First-principles data

* titanium oxide (Ti6O) in P-31m, under uniaxial strain of +2% in the [11-20] direction: GFN1-xTB (tight binding) volume 15.9 Å³ per atom [experimental value: unstrained Ti6O (P-31m): volume = 15.43 Å³/atom (diffraction)]